Calculated properties

| formula | symmetry | case | method | result | measured |
|---|---|---|---|---|---|
| ScTe | P63/mmc, hexagonal | P = 3 GPa | HSE06 hybrid DFT | average DOS within approximately ±0.2 eV of the Fermi level 0.405 states/eV per atom | - |
| Y2Cu3In | Cm, monoclinic | - | HSE06 hybrid DFT | average DOS within approximately ±0.2 eV of the Fermi level 0.463 states/eV per atom | - |
| NiSi2 | Fm-3m, cubic | uniaxial strain ε = +3% along [110] | vdW-DF2 | average DOS within approximately ±0.2 eV of the Fermi level 0.335 states/eV per atom; average v_F 7.119 10⁵ m/s; strain-induced change in total energy 4.040 meV/atom; uniaxial stress σ (positive in tension) 2.971 GPa | - |
| Ti3Cu4 | I4/mmm, tetragonal | uniaxial strain ε = -1% along [001] | r2SCAN meta-GGA | average DOS within approximately ±0.2 eV of the Fermi level 0.396 states/eV per atom; DOS spin polarization near E_F -6.21 %; maximum spin magnetic moment on a single atom 0.375 Bohr magnetons; strain-induced change in total energy 0.584 meV/atom; uniaxial stress σ (positive in tension) -1.547 GPa | unstrained Ti3Cu4 (I4/mmm): ordered moment = 0.17 μB (single crystal, for Ti, 5 K, single-crystal neutron diffraction) |
| Cu | Im-3m | - | r2SCAN meta-GGA | average DOS within approximately ±0.2 eV of the Fermi level 0.295 states/eV per atom; average v_F 11.37 10⁵ m/s | - |
| TiWPtAl3 | Amm2 | - | r2SCAN+SOC | average DOS within approximately ±0.2 eV of the Fermi level 0.340 states/eV per atom | - |
| Cd3SnTe4 | R-3m | - | DFT (PBEsol) | average DOS within approximately ±0.2 eV of the Fermi level 0.167 states/eV per atom | - |
| LaYAgMg | P4mm | - | SCAN+rVV10 | average DOS within approximately ±0.2 eV of the Fermi level 0.891 states/eV per atom; average v_F 2.884 10⁵ m/s | - |
| Fe6ZnGe | P4/mmm, tetragonal | under biaxial strain of -0.8% in the (001) plane | AM05 | average DOS within approximately ±0.2 eV of the Fermi level 0.515 states/eV per atom; DOS spin polarization near E_F -37.25 %; maximum spin magnetic moment on a single atom 2.435 Bohr magnetons | - |
| NiCu2 | I4/mmm, tetragonal | - | r2SCAN meta-GGA | average DOS within approximately ±0.2 eV of the Fermi level 0.606 states/eV per atom; average v_F 4.870 10⁵ m/s | - |
| Sc2C | P-3m1, trigonal | under biaxial strain of -0.5% in the (0001) plane | WC | average DOS within approximately ±0.2 eV of the Fermi level 0.894 states/eV per atom; average v_F 2.135 10⁵ m/s; strain-induced change in total energy 0.659 meV/atom; average in-plane stress (tensile positive) -1.297 GPa | - |
| PtSn2 | Pnnm | - | HSE06 hybrid DFT | average DOS within approximately ±0.2 eV of the Fermi level 0.425 states/eV per atom | - |